Simulation summary

At the DFT (PBEsol) level, rhombohedral Al2O3 in #148 (+1.6% biaxial strain in the (0001) plane) shows a lattice strain Δd/d0 of the (0001) planes of -0.723 %. According to DFT (PBEsol), RuCoAl2 in P4/mmm has a unit cell dimension a of 4.100 Å, a length of lattice vector c of 2.950 Å, a crystallographic density Dx of 7.168 g/cm³, a mean NN distance of 2.525 Å, a shortest Al nearest-neighbour distance of 2.525 Å and a maximum distance from Al to its first-shell neighbors of 2.525 Å. According to DFT (LDA), monoclinic Zr2CoNaH11 in #12 has an E_f of -0.3 eV atom⁻¹. At the DFT (PBE) level, orthorhombic GeZnO2 in #65 shows a computed E_gap of 0.6 eV. According to DFT (PBE), Li2HfWO6 in R3 (+3% shear strain between [0001] and [1-100]) (remark: doubtful) has a hole effective mass (harmonic mean over directions) of 2.411 m0. At the DFT (LDA) level, a nanosheet of ordered In0.75Ga0.25Se0.75S0.25 (+1.2% biaxial strain in its plane) shows an effective mass of electrons of 0.17 m0. At the DFT (PBE) level, Sc2Al3BN6 in Cm shows a mean bond length between the Sc site and its 4 nearest neighbours of 2.064 Å. At the DFT (PBEsol) level, TiSi in Cmmm (-1.6% biaxial strain in the (010) plane) shows a minimum optical phonon frequency ω_min at the Γ point (imaginary modes negative) of 134.9 1/cm. According to DFT (PBE), rhombohedral SnMgO3 in #160 has a hole effective mass (harmonic mean over directions) of 1.490 m0. At the PET-MAD-S 1.6 (machine-learned potential) level, monoclinic InSc6YN8 in #12 shows an arithmetic mean of the Voigt and Reuss shear moduli of 141.1 GPa and a Young's modulus (Voigt–Reuss–Hill average) of 336.3 GPa. According to rev-vdW-DF2, hexagonal Co6ZrGe6 in #191 (remark: doubtful: it includes the strain energy of another functional's geometry) has an E_f of -0.4 eV atom⁻¹. At the DFT (LDA) level, KNaSe in P4/nmm shows a cell volume per atom of 29 Å³ per atom. Experimentally, KNaSe (Pnma) has a volume of 28.00 Å³/atom (diffraction).